Calculated properties

HfV$_3$Si$_2$C$_2$ (P3m1); HSE; volume 12 Å³ per atom
GaAlAsN (P3m1); r²SCAN; volume 16 Å³ per atom
cubic Cs4KRb3Te4 (P-43m); GGA-PBEsol; volume 53 Å³ per atom
MgRh$_5$ (P$\bar{6}$2m); SevenNet-l3i5 (machine-learned potential); volume 14 Å³ per atom
Hf2CuIr (Fm-3m); WC; volume 17 Å³ per atom
MgZn5CdO7 (Cm); DFT-LDA; volume 12 Å³ per atom
HfPb2SiO8 (I-4m2); DFT-LDA; volume 13 Å³ per atom
CdInAlTe$_4$ (I$\bar{4}$); HSE; volume 35 Å³ per atom
Ba$_2$LuAsO$_6$ (Fm$\bar{3}$m); DFT-LDA; volume 13 Å³ per atom
BaMgAl (I4/mmm), -2% [110] uniaxial strain; TM; volume 31 Å³ per atom
ordered CdS$_{0.8}$Te$_{0.2}$ (I$\bar{4}$m2); r²SCAN; volume 27 Å³ per atom
Ta7Cr (Cmmm); r²SCAN; volume 17 Å³ per atom
Li2InBr3 (P-4m2), at 4 GPa; r²SCAN+D3(BJ)-ATM; volume 23 Å³ per atom
CdO (R3m), -1% [0001] uniaxial strain; B3LYP+SOC; volume 17 Å³ per atom [lab value: unstrained CdO (Fm-3m): volume 12.94 Å³/atom (diffraction)]
K$_2$MgSnTe$_4$ (I$\bar{4}$2m); r²SCAN; volume 35 Å³ per atom
A15 Ta$_3$Au (Pm$\bar{3}$n); r²SCAN; volume 18 Å³ per atom [lab value: volume 17.78 Å³/atom (diffraction)]